(001)-oriented CoNiAs₂ surface (space group #58), film thickness 9.1 Å | GGA-PBE | calculated E_gap 0.0 eV
MgSiN2, (110) film, about 10 Å thick (on the ordered crystal's own axes) | LDA | calculated E_gap 2.7 eV
Ga₂AlP₂Sb (space group #119) | GGA-PBE | calculated E_gap 0.4 eV
In₂NP, film with its surfaces parallel to the (100) planes, about 8 Å thick, orientation given in the ordered crystal's axes, with arsenic in place of the outermost phosphorus | LDA | calculated E_gap 0.9 eV
HfOS (space group #198) | r2SCAN+rVV10 | calculated E_gap 3.2 eV
KNaF2 (space group R-3m), (11-20) surface, 8.7 Å film | LDA | calculated E_gap 4.9 eV
(001)-oriented PdAu₂ surface (space group #63), film thickness 8.2 Å | GGA-PBE | calculated E_gap 0.0 eV
(100)-oriented In₅N₄As surface (space group #44), film thickness 5.5 Å | AM05 | calculated E_gap 0.5 eV
Bi₂Sb₄Se₆Te₃, 2D slab | HSE | calculated E_gap 1.1 eV
(112̄0)-oriented YAl₂Si₂ surface (space group #164), film thickness 10.4 Å | GGA-PBEsol | calculated E_gap 0.0 eV; vs measured: bulk YAl2Si2 (CaAl2Si2 type, P-3m1): band gap = 0 eV (a metal, no gap)
(110)-oriented Cd₂V₂O₇ surface (space group #12), film thickness 16.6 Å | GGA-PBE | calculated E_gap 2.6 eV
Mg₄SnGeSi₂N₈ (space group #1) | rVV10 | calculated E_gap 2.7 eV
(101̄0)-oriented HfN surface (space group #194), film thickness 5.5 Å | GGA-PBE | calculated E_gap 0.0 eV; vs measured: bulk HfN (Fm-3m): band gap = 0 eV (a metal, no gap)
InS (space group C2/m), sheet, 1 layer | PBE+D3(BJ) | calculated E_gap 2.1 eV; vs measured: bulk InS (Pnnm): band gap = 1.9 eV (single crystal, 300 K, optical measurements)
3R-MoSe₂ (space group #160), 2D slab, 4 layers thick | HSE06@PBE | calculated E_gap 1.3 eV; vs measured: MoSe2 (3-layer polytype, R3m): optical gap = 1.4 eV (nanostructure, 2 layers, 4 K, photoluminescence)
low cristobalite (SiO₂), (100) slab, film thickness 10.1 Å | HSE06@PBE | calculated E_gap 4.2 eV; vs measured: bulk SiO2 (phase not stated): band gap = 8.8 eV (approximate value)
W₂MoGe₂Si₄ (space group #12) | r²SCAN | calculated E_gap 0.0 eV
(112̄0)-oriented Re₃N surface (space group #187), film thickness 7.0 Å | GGA-PBEsol | calculated E_gap 0.0 eV
In₂Te₅ (space group #36), 2D slab, 2 layers thick | GGA-PBEsol | calculated E_gap 0.8 eV
Li2HfF6 (space group P-31m) | WC | calculated E_gap 7.2 eV
(001)-oriented MgNb₂O₅ surface (space group #63), film thickness 9.8 Å | GGA-PBEsol | calculated E_gap 0.5 eV
CdZnTe2 (space group I-42d), (110) surface, 6.7 Å film | GGA-PBEsol | calculated E_gap 1.6 eV
(101̄0)-oriented Al₂NP surface (space group #166), film thickness 5.5 Å | revPBE | calculated E_gap 0.0 eV
SnSi₅ (space group #6) | PBE0@PBE | calculated E_gap 1.4 eV